Simulation summary

When hexagonal ScNiAl in P6_3/mmc, #194 is calculated with PET-OMat-S (machine-learned potential) (remark: without LO-TO splitting), the highest-frequency Γ mode without LO–TO splitting is 341 1/cm.
When trigonal CdHfN2 in P3m1, #156 is calculated with r2SCAN, the ΔE_f is -0.97 eV per atom.
When monoclinic HgZn2CdSSe3 in Cm, #8 is calculated with Stillinger-Weber (force field), the bulk modulus B is 64 GPa.
We ran HSE06 on monoclinic CsKH2S2 in Pm, #6 (-1% isotropic strain within the (100) plane) and found that its calculated minimum vertical band gap is 4.077 eV.
When MgCdSSe in P3m1 (-0.5% biaxial strain in the (0001) plane) is calculated with r2SCAN, the wavenumber of the lowest-lying optical phonon at the Brillouin zone centre (negative if imaginary) is 58.15 1/cm, the average κ_L at 300 K is 9.678 W/m-K, the phonon thermal conductivity κ_ph in the plane normal to c at 300 K is 10.79 W/m-K, the c-axis κ_lat at 300 K is 7.452 W/m-K and the mean phonon thermal conductivity κ_ph at 300 K, excluding phonon-isotope scattering is 10.02 W/m-K.
We ran HSE06+D3(BJ) on triclinic Te2O3F2 in P-1, #2 and found that its calculated minimum vertical band gap is 4.891 eV.
We ran SevenNet-0 (machine-learned potential) on CaHOF in Pmn21 and found that its average volume per atom is 12.6 Å^3/atom.
We ran HSE06 on cubic NaBaYWO6 in F-43m, #216 and found that its ΔE_f is -2.79 eV per atom.
When trigonal Co2Sn2Si in P-3m1, #164 is calculated with MACE-MPA-0 (machine-learned potential), the average volume per atom is 16.9 Å^3/atom.
We ran r2SCAN+D3(BJ) on monoclinic SnNb2O6 in C2/c, #15 and found that its calculated minimum vertical band gap is 2.008 eV.
When 2H-SiGe (under an applied pressure of 3 GPa) is calculated with r2SCAN, the average volume per atom is 20.6 Å^3/atom.
When tetragonal Pd3Al in I4/mcm, #140 is calculated with PBEsol, the density of states within about 0.4 eV of the Fermi energy is 0.585 states/eV per atom.
We ran MACE-MPA-0 (machine-learned potential) on hexagonal ZrPdSn in P6_3mc, #186 and found that its ΔE_f is -0.75 eV per atom.
When rhombohedral Hf2GaC in R-3m, #166 (uniaxial strain ε = -0.75% along [11-20]) is calculated with r2SCAN, the c lattice constant is 20.81 angstrom, the ρ is 11.35 g cm⁻³, the ⟨d_NN⟩ is 2.424 angstrom, the shortest Hf–X distance (X in the first shell) is 2.262 angstrom, the longest Hf bond length in the first coordination shell is 2.272 angstrom and the ⟨ε_⊥⟩ is 0.168 %.
We ran HSE06 on orthorhombic LaNbO4 in Cmc2_1, #36 and found that its calculated bandgap is 4.42 eV. Experimentally, LaNbO4 (monoclinic fergusonite, C2/c) has a band gap of 4.35 eV (powder, UV-vis diffuse reflectance).
We ran HSE06 on orthorhombic TaTi3Au2 in Amm2, #38 (remark: without LO-TO splitting) and found that its highest-frequency Γ mode without LO–TO splitting is 297 1/cm.
We ran PBEsol on cubic Al4Sb3P in P-43m, #215 and found that its average volume per atom is 26.7 Å^3/atom.
When monoclinic RuCuAl2 in Cm, #8 is calculated with PBEsol, the ρ is 6.923 g cm⁻³, the ⟨d_NN⟩ is 2.517 angstrom, the a is 9.194 angstrom, the length of lattice vector b is 3.117 angstrom, the c lattice constant is 3.959 angstrom and the conventional unit cell angle β is 112.5 degrees.
We ran vdW-DF3-opt2 on hexagonal HfTa2 in P6/mmm, #191 and found that its average volume per atom is 19.3 Å^3/atom.
When tetragonal MgHg2Te3 in I-4m2, #119 is calculated with PBEsol, the average volume per atom is 34.1 Å^3/atom.
We ran PBEsol on orthorhombic BaSrFe4P2As2 in Amm2, #38 and found that its longitudinal wave speed c_L in a polycrystal is 5.113 km s⁻¹, its speed of sound (shear waves, polycrystal) is 2.931 km s⁻¹ and its θ_D from elastic constants is 374.4 K.
We ran PBEsol+SOC on Co5Ni in P4/mmm (on the lattice of Rh5Ni) and found that its magnetization M is 1.59 μB per atom.
We ran HSE06 on monoclinic fergusonite LuNbO4 (uniaxial strain ε = +0.8% along [100]) and found that its calculated bandgap is 5.27 eV.
We ran r2SCAN on α-SnS in Pnma (-1.5% biaxial strain in the (001) plane) (remark: without LO-TO splitting) and found that its highest-frequency Γ mode without LO–TO splitting is 297 1/cm.